## PbHg2SeTe2 in P3m1
rVV10 results
V/N: 29.9 Å^3/atom

## SiS2 in P21/c
r2SCAN+rVV10 results
V/N: 22.9 Å^3/atom
lab value: SiS2 (I-42d): volume = 21.34 Å³/atom (diffraction)

## CsSrAs in P4/nmm
DFT-PBEsol results
V/N: 40.0 Å^3/atom

## CdInGaSnAs4 in I-4
DFT (LDA) results
V/N: 25.8 Å^3/atom

## full-Heusler ZrRu2Sn
DFT-r2SCAN results
V/N: 16.7 Å^3/atom

## TaCr2 in Fd-3m, +2% uniaxial strain along [111]
DFT-r2SCAN results
V/N: 13.7 Å^3/atom
lab value: unstrained TaCr2 (P63/mmc): volume = 14.11 Å³/atom (diffraction)

## chalcopyrite AgInTe2, at 2 GPa
HISS results
V/N: 32.3 Å^3/atom
lab value: AgInTe2 (I-42d) at ambient pressure: volume = 33.02 Å³/atom (diffraction)

## SrMgAu2Ge2 in P-3m1
DFT-r2SCAN results
V/N: 21.2 Å^3/atom

## BaSr2W2O9 in R3m
DFT (LDA) results
V/N: 12.8 Å^3/atom

## InB4Sb5 in Imm2
DFT-r2SCAN results
V/N: 20.8 Å^3/atom

## Zr3Au in P4/mmm
DFT-PBEsol results
V/N: 20.8 Å^3/atom
lab value: Zr3Au (Pm-3n): volume = 20.64 Å³/atom (diffraction)

## Hf3Se4Te2 in P3m1
DFT (LDA) results
V/N: 25.1 Å^3/atom

## Ga3PAs2 in P3m1, +0.5% uniaxial strain along [0001]
GFN1-xTB (tight binding) results
V/N: 23.5 Å^3/atom

## ZrPtSe2Te2 in P3m1, +0.75% uniaxial strain along [11-20]
HSE06+D3(BJ) results
V/N: 23.6 Å^3/atom

## MgZnTe2 in P3m1
PET-OMAD-S+D3(BJ) (machine-learned potential) results
V/N: 29.4 Å^3/atom

## Ga2SbTe2Se2 in Cm
DFT-r2SCAN results
V/N: 30.2 Å^3/atom